Calculated properties

## monoclinic Pb$_2$Sn$_2$MgCdS$_6$ (space group C2, #5)
r2SCAN meta-GGA results
remark: doubtful
average electron effective mass: 0.33 mₑ

## tetragonal CuCo$_2$Al$_3$ (space group I4/mmm, #139), +4.5% shear, axes [100] and [001]
mBEEF results
computed electronic band gap: 0.00 eV

## orthorhombic HfTiV$_2$N$_4$ (space group Pmm2, #25)
GFN1-xTB (tight binding) results
lowest optical phonon frequency at Γ (imaginary shown as negative): 118.1 1/cm

## hexagonal TaCoSn (space group P-62m, #189)
PET-OMat-S (machine-learned potential) results
incompressibility: 170 GPa

## CsKLiSb (space group P21/m)
AM05 results
atomic volume: 38.8 Å³ per atom

## tetragonal Mn$_2$IrCo$_2$PdGa$_2$ (space group P-4m2, #115)
PET-OMat-S (machine-learned potential) results
incompressibility: 166 GPa

## Ta2W3Ru4 (space group P-3m1)
RPA@r²SCAN results
remark: doubtful: it includes the strain energy of another functional's geometry
E$_{form}$: 0.03 eV atom⁻¹

## monoclinic Co$_2$Al$_3$Ni$_3$ (space group Pm, #6), lattice fixed to that of Co$_2$Pd$_3$Ni$_3$
r²SCAN+rVV10 results
density of electronic states g(E) within roughly 0.2 eV on either side of the Fermi level: 0.520 states/eV per atom
spin polarization ratio near the Fermi energy: -35.67 %
maximum site-projected spin moment: 1.737 μ_B

## rhombohedral ZnSnO$_3$ (space group R32, #155)
GGA-PBEsol results
C13: 111.1 GPa
C33: 246.6 GPa
C44: 52.95 GPa
ν (Hill average): 0.351
polycrystalline longitudinal sound velocity: 6.040 km/s
polycrystalline transverse sound velocity: 2.895 km/s

## CrNi2Ga (space group P4/mmm)
GGA-PBEsol results
K$_{MCA}$ (> 0 for an easy axis): -0.561 MJ/m³
m$_L$ (most magnetic element): -0.001 μ_B
ν (Hill average): 0.317
polycrystalline longitudinal sound velocity: 5.720 km/s
polycrystalline transverse sound velocity: 2.958 km/s
Debye temperature (elastic): 433.1 K

## rhombohedral PbZnTe$_2$ (space group R3m, #160), (0001)-plane biaxial strain: +1%
r²SCAN+D3(BJ) results
average electron effective mass: 0.18 mₑ

## orthorhombic Zr$_3$AlN (space group Cmcm, #63), +1% uniaxial strain parallel to [010]
DFT-LDA results
atomic volume: 16.8 Å³ per atom

## tetragonal CO$_2$ (space group P4$_2$/mnm, #136), P = 1 GPa
DSH results
computed lowest direct band-gap energy E$_{dir}$: 12.48 eV

## tetragonal NbTaGe (space group I4/mmm, #139)
PBEsol+DMFT results
max. long-lived d moment (PM state): 0.104 μ_B
max. instantaneous d moment: 1.742 μ_B
quasi-particle mass in units of the bare band mass: 1.090

## monoclinic Tl$_2$AsGeH (space group P2$_1$/m, #11)
r²SCAN+rVV10 results
average first-shell bond length around the Tl site: 2.848 angstrom

## orthorhombic HfCoGa$_2$ (space group Cmcm, #63)
r2SCAN meta-GGA results
Debye temperature (elastic): 374.2 K

## orthorhombic SrGe$_2$Te$_3$ (space group Immm, #71)
r2SCAN meta-GGA results
atomic volume: 30.8 Å³ per atom

## rhombohedral La$_6$UO$_{12}$ (space group R-3, #148), (0001)-plane biaxial strain: +1%
r2SCAN meta-GGA results
ε(0): 18.5

## tetragonal Sc$_2$CoPb (space group P4/mmm, #123)
MACE-MPA-0 (machine-learned potential) results
lowest optical phonon frequency at Γ (imaginary shown as negative): 63.37 1/cm

## tetragonal LiO$_2$ (space group P4$_2$/mnm, #136)
DFT-LDA results
atomic volume: 8.8 Å³ per atom
experimental value: LiO2 (Fm-3m): volume = 8.59 Å³/atom (diffraction)

## tetragonal NiCo$_6$Ag (space group P4/mmm, #123), P = 6 GPa
GGA-PBEsol results
density of electronic states g(E) within roughly 0.2 eV on either side of the Fermi level: 1.137 states/eV per atom
spin polarization ratio near the Fermi energy: -73.96 %
maximum site-projected spin moment: 1.691 μ_B

## SrNbO3 (space group P63mc), at 15 GPa
vdW-DF2 results
remark: doubtful: the k-mesh, or the interpolation on it, may be too coarse
density of electronic states g(E) within roughly 0.2 eV on either side of the Fermi level: 0.092 states/eV per atom

## orthorhombic Pb$_4$Ge$_3$Sn (space group Cmm2, #35), ε$_{biax}$ = +3% in the (100) plane, all other strains zero
r2SCAN meta-GGA results
average nearest-neighbour interatomic distance: 2.719 angstrom
shortest Sn nearest-neighbour distance: 2.722 angstrom
longest Sn–neighbour distance in the first coordination sphere: 2.967 angstrom

## tetragonal Bi$_4$Ti$_3$O$_{12}$
GGA-PBEsol results
strong-absorption edge at α = 10 × 10⁴ cm⁻¹: 3.083 eV
reflectivity at 589 nm: 26.51 %
RI at 589 nm: 3.123
k at 589 nm: 0.000
RI at 193 nm: 2.080
k at 193 nm: 2.271
experimental value: Bi4Ti3O12 (phase not stated): refractive index = 2.59 (single crystal)

## K2LiMoO3F3 (space group R3)
GGA-PBEsol results
average electron effective mass: 2.93 mₑ

## orthorhombic SiGe (space group Pnnm, #58), lattice fixed to that of SiSn
SevenNet-0 (machine-learned potential) results
incompressibility: 22 GPa

## monoclinic BaSrLaBiO$_6$ (space group Cm, #8), lattice fixed to that of BaSrLaTaO$_6$
mBJ results
computed lowest direct band-gap energy E$_{dir}$: 3.606 eV

## FeNi6Ge (space group P4/mmm), +1.6% uniaxial strain along [001]
MACE-MPA-0 (machine-learned potential) results
total energy per atom referenced to zero strain: 1.259 meV per atom
σ (uniaxial, tension positive): 2.252 GPa

## rhombohedral Ga$_4$AlPN$_6$ (space group R3, #146), lattice fixed to that of Ga$_4$AlBN$_6$
r²SCAN+rVV10 results
computed lowest direct band-gap energy E$_{dir}$: 2.090 eV

## trigonal KIrTe$_2$ (space group P-3m1, #164)
GAM results
atomic volume: 29.6 Å³ per atom

## CsK3S2 (space group P-4m2)
GGA-PBEsol results
average electron effective mass: 0.35 mₑ

## tetragonal Mg$_5$NiIn (space group P4/mmm, #123), (001)-plane biaxial strain: -0.75%
r2SCAN meta-GGA results
remark: doubtful
total energy per atom referenced to zero strain: 0.666 meV per atom